DFT results

CdZnSSe in P63mc, +1% biaxial strain in the (10-10) plane by r2SCAN0 => calculated band gap 3.06 eV [lab value: Cd0.5Zn0.5S0.5Se0.5 (wurtzite, P63mc): band gap 2.45 eV (film, 300 K, optical transmission)]
CdLa5S8 in I-4 by DFT (LDA) (remark: doubtful: it includes the strain energy of another functional's geometry) => energy of formation -2.06 eV per atom
Cr2Se3 in P-31c, +3% biaxial strain in the (0001) plane by DFT-PBEsol => density of states within about 0.4 eV of the Fermi level 0.341 states/eV per atom, spin polarisation near the Fermi level 82.25 %, largest spin moment on one atom 3.005 μB, energy relative to the unstrained cell 12.56 meV/atom, mean in-plane stress, positive in tension 3.457 GPa [lab value: unstrained Cr2Se3 (R-3): ordered moment 2.6 μB (for Cr, 6.5 K, quoted from the magnetic structure study of Adachi et al.)]
PdAgGa2 in P4/mmm by WC (remark: doubtful) => mean Fermi velocity 8.582 10⁵ m/s